First-principles data

Task: estimate the SCAN result for α-diplatinum silicide.
Answer: calculated band gap 0.0 eV

Q: What does HSEsol give for triclinic Li3AgH4Se2S2 (P1, #1) (superlattice with 1/1 periodicity)?
A: The calculated band gap is 3.5 eV.

Q: What does vdW-DF3-opt2 give for an ultrathin sheet of silicon phosphide (bilayer, parallel stacking, P over Si)?
A: The calculated band gap is 0.9 eV.

Q: What does DFT-r2SCAN give for CdHgSeS (R-3m) (4 + 4 superlattice)?
A: The calculated band gap is 0.0 eV.

Q: What does PBEsol+DMFT give for cubic Ni3Li (Pm-3m, #221)?
A: The calculated band gap is 0.0 eV.

Task: estimate the HSE06@PBE result for K2ZnCdF6 (P4/mmm) (2 + 2 superlattice).
Answer: calculated band gap 4.9 eV

Q: What does DFT-HSE06 give for tetragonal MgHgCd2Se4 (I-4, #82) (superlattice with 1/1 periodicity)?
A: The calculated band gap is 1.6 eV.

Task: estimate the r2SCAN+D3(BJ) result for an ultrathin sheet of tantalum disulfide (bilayer, one layer rotated by 180°, S directly above S).
Answer: calculated band gap 0.0 eV

Task: estimate the DFT-HSE06 result for tetragonal KCuC2 (P4_2/mmc, #131).
Answer: calculated band gap 3.3 eV

Q: What does rVV10 give for HfTaTeSSe2 (Pm) (1 + 1 superlattice)?
A: The calculated band gap is 0.0 eV.

Task: estimate the DFT-HSE06 result for orthorhombic Ge2AsP (Aem2, #39) (superlattice with 4/4 periodicity).
Answer: calculated band gap 0.0 eV

Task: estimate the DFT-HSE06 result for tetragonal Rh3Ir (I4/mmm, #139).
Answer: calculated band gap 0.0 eV

Task: estimate the DFT-HSE06 result for hexagonal Ti2CuAl3 (P-6m2, #187).
Answer: calculated band gap 0.0 eV

Q: What does DFT (LDA) give for BaPtGaSnGe (Aem2) (1 + 1 superlattice)?
A: The calculated band gap is 0.0 eV.

Task: estimate the DFT-r2SCAN result for monoclinic BaSrO8 (P2/m, #10) (superlattice with 1/1 periodicity).
Answer: calculated band gap 0.0 eV

Q: What does DFT-PBEsol give for hexagonal indium monotelluride (P6_3/mmc, #194)?
A: The calculated band gap is 0.0 eV.
Experiment gives InTe (I4/mcm) a band gap of 0.22 eV (polycrystal, optical absorption).